DFT results

Calculations on Cd6SeS5 (#189) with PET-OMat-S+D3(BJ) (machine-learned potential) yield a lowest optical phonon at the zone centre (negative if imaginary) of 57.38 cm⁻¹. With DFT (r2SCAN), we obtain for Ga4NP2As (#8) (+1.2% biaxial strain parallel to (001)) a lattice constant a of 12.45 Å, a lattice constant b of 3.779 Å, a lattice constant c of 6.418 Å, a density of 4.816 g/cm³, a mean distance to the nearest neighbour of 2.184 Å and a shortest distance from P to its first shell of neighbours of 2.304 Å. With DFT (r2SCAN), we obtain for W4VTa3 (#123) a lattice constant a of 3.193 Å, a lattice constant c of 12.73 Å, a density of 17.00 g/cm³ and a mean distance to the nearest neighbour of 2.749 Å. Calculations on Al4NiCo (#123) with r2SCAN+rVV10 yield a volume of 15 Å³/atom. With hybrid DFT (HSE06), we obtain for PbSrF6 (#166) (cell parameters taken from SrGeF6) (remark: without LO-TO splitting) a highest zone-center phonon of 661 cm-1. With DFT (PBEsol), we obtain for Co4NbSc (#216) (+2% (110) biaxial strain, out-of-plane dimension fixed) (remark: without LO-TO splitting) a highest zone-center phonon of 323 cm-1. Calculations on Sn4SSe3 (#166) with DFT (r2SCAN) yield a lowest optical phonon at the zone centre (negative if imaginary) of -58.41 cm⁻¹. With HSE12, we obtain for AlZr2Mg2 (#139) a volume of 21 Å³/atom. With DFT (r2SCAN), we obtain for SnZrBa2N4 (#82) a density of 5.851 g/cm³, a mean distance to the nearest neighbour of 2.247 Å, a lattice constant a of 6.040 Å, a lattice constant c of 8.410 Å and a mean distance from the Sn site to its 4 nearest neighbours of 2.078 Å. In the lab, ZrSe2 (P-3m1) shows a smallest direct gap of 1.61 eV. Calculations on CdI2-type ZrSe2 with sX-LDA yield a computed smallest direct gap of 1.536 eV. With rVV10, we obtain for SnZn2Se4 (#82) an electron effective mass of 0.08 m_e. Calculations on Zr6GaSb (Pm-3) with DFT (PBEsol) yield a lowest optical phonon at the zone centre (negative if imaginary) of 92.07 cm⁻¹. With LAK, we obtain for Ga3NAs2 (I-4m2) a computed band gap of 0.2 eV. With DFT (r2SCAN), we obtain for AuMg2Eu (#63) a longitudinal speed of sound in a polycrystal of 3.380 km/s, a transverse speed of sound in a polycrystal of 1.882 km/s and an elastic Debye temperature of 214.3 K. Calculations on Be4S3O (#215) with AM05 yield a static dielectric constant of 9. With GAM, we obtain for Ga5BN6 (#156) a hole mass (harmonic mean over directions) of 0.560 m_e. Calculations on W3MoS5Se3 (P3m1) (-0.8% uniaxial strain along [11-20]) with r2SCAN+D3(BJ) yield a lattice constant a of 3.213 Å, a lattice constant c of 25.32 Å, a density of 7.697 g/cm³, a mean distance to the nearest neighbour of 2.432 Å, a shortest distance from Mo to its first shell of neighbours of 2.406 Å and a longest distance from Mo to its first shell of neighbours of 2.414 Å. With SevenNet-l3i5 (machine-learned potential), we obtain for RhCo4 (#87) a bulk modulus of 209 GPa. With r2SCAN+D3(BJ), we obtain for Bi4Sb2Se3 (#164) a lowest optical phonon at the zone centre (negative if imaginary) of -35.69 cm⁻¹. Calculations on AlGaB2P4 (#38) (-2% biaxial strain parallel to (001)) with hybrid DFT (HSE06) yield a computed smallest direct gap of 1.440 eV, an energy relative to the unstrained cell of 9.414 meV/atom and a mean in-plane stress, positive in tension of -4.942 GPa. With DFT (PBEsol), we obtain for Al2PtHf6 (#189) (-3% (11-20) biaxial strain, out-of-plane dimension fixed) a lowest optical phonon at the zone centre (negative if imaginary) of 82.75 cm⁻¹. With DFT (PBEsol), we obtain for Ba4H4IBr3 (#107) a hole mass (harmonic mean over directions) of 0.827 m_e, a shear modulus (Hill average) of 16.55 GPa, a Young's modulus (Hill average) of 42.38 GPa, an elastic constant C11 of 63.70 GPa and an elastic constant C12 of 18.09 GPa. Calculations on ZnMgCa (#107) (cell parameters taken from CaMgCu) with SCAN yield a density of states within about 0.2 eV of the Fermi level of 0.475 states/eV per atom and a mean Fermi velocity of 6.646 10⁵ m/s. Calculations on ZnPt3V2 (#123) (+0.75% [001] uniaxial strain) with DFT-LDA yield a density of states within about 0.2 eV of the Fermi level of 0.581 states/eV per atom, an energy relative to the unstrained cell of 0.602 meV/atom and a uniaxial stress, positive in tension of 2.017 GPa.